DFT results

CdSb in Pbca, (001) surface, 8.7 Å film
functional: r²SCAN
conduction band minimum below the vacuum level: 3.68 eV

zinc-blende GaP in F-43m, (110) surface, 3.9 Å film
functional: PBEsol+SOC
conduction band minimum below the vacuum level: 3.79 eV
experimental value: electron affinity = 3.74 eV ((110) face, photoemission ionisation energy less the band gap)

hexagonal boron arsenide in P6₃/mmc, sheet, 3 layers
functional: LDA
conduction band minimum below the vacuum level: 5.02 eV

BiSbTe3, Se substituting for Te (next to 2 Bi and 1 Sb) in a sheet, 1 in 12
functional: SCAN
remark: doubtful
conduction band minimum below the vacuum level: 4.61 eV

rhombohedral LAO(112̄0), 8.0 Å film
functional: PBE+D3
conduction band minimum below the vacuum level: 2.43 eV

trigonal InGa₂SbAs₂(112̄0) in P3m1, 8.6 Å film
functional: HSE
conduction band minimum below the vacuum level: 3.73 eV

trigonal GeSi₂(112̄0) in P3̄m1, 3.9 Å film, hydrogen-capped
functional: SCAN
conduction band minimum below the vacuum level: 2.90 eV

Pt₂Se₃S, sheet
functional: GGA-PBEsol
conduction band minimum below the vacuum level: 4.39 eV